Simulation summary

Compound	Symmetry	Case	measured	Functional	Remark	Result
Co2InSb	Fm-3m, No. 225	P = 4 GPa	-	DFT (PBEsol)	-	net moment 0.33 μB per atom
KLaSn2S6	P4/mmm, No. 123	-	-	DFT (PBEsol)	-	density of states within about 0.2 eV of the Fermi level 0.176 states/eV per atom
aluminium oxychloride (AlOCl)	Pmmn, No. 59	+2% strain along [100], no Poisson relaxation	-	HSE06@PBE	-	calculated band gap 7.07 eV
Ga3AlP3As	Amm2, No. 38	ε_[100] = +2.4%, uniaxial	-	DFT (PBE)	-	energy relative to the unstrained cell 4.502 meV/atom; uniaxial stress, positive in tension 2.791 GPa
TiSnS4	C2/m, No. 12	-	-	PBE+D3(BJ)	-	density of states within about 0.4 eV of the Fermi level 0.205 states/eV per atom
half-Heusler ErNiSb	F-43m, No. 216	-2.25% biaxial strain in (001), no Poisson relaxation	-	DFT (PBEsol)	doubtful	density of states within about 0.2 eV of the Fermi level 1.504 states/eV per atom; spin polarisation near the Fermi level -83.11 %
beta-silicon nitride	-	ε_[11-20] = +1.5%, uniaxial	unstrained Si3N4 (P63/m): volume 10.42 Å³/atom (diffraction)	DFT (PBE)	-	volume 10.7 Å³ per atom
copper indium oxide (CuInO2)	P4mm, No. 99	P = 8 GPa	-	DFT (PBE)	-	density of states within about 0.2 eV of the Fermi level 0.278 states/eV per atom